Computed values

With PBE, we obtain for TiSe2O6 [P21/c, monoclinic] an average volume per atom of 15.1 Å³/atom. As measured, it has a volume of 13.75 Å³/atom (diffraction).
Calculations on Mg6S5Se [P3m1, trigonal] with PBE yield an average volume per atom of 23.7 Å³/atom.
Calculations on InGa2Bi3 [P3m1, trigonal] with PBE yield an average volume per atom of 35.5 Å³/atom.
Calculations on ordered In0.5Ga0.5As [P3m1, trigonal] with r2SCAN+D3(BJ) yield an average volume per atom of 25.2 Å³/atom.